Formula & Symmetry & System & Method & Remark & Volume [Å³/atom] & measured \\
\hline
GeSi6C7 & R3m & - & PET-OMat-S (machine-learned potential) & - & 10.7 & - \\
InAgO & P$\bar{4}$2m, #111 & - & MACE-MPA-0 (machine-learned potential) & doubtful: it relaxed to a cell whose proportions differ from the given one's by over 8% & 20.6 & - \\
zinc-blende ZnTe & - & -1% equibiaxial strain in (110) & bond-order (force field) & - & 27.1 & unstrained ZnTe (F-43m): volume 28.22 Å³/atom (diffraction) \\
Cr$_2$WHfN$_4$ & P3m1, #156 & -3% equibiaxial strain in (0001) & DFT-PBEsol & doubtful & 8.9 & - \\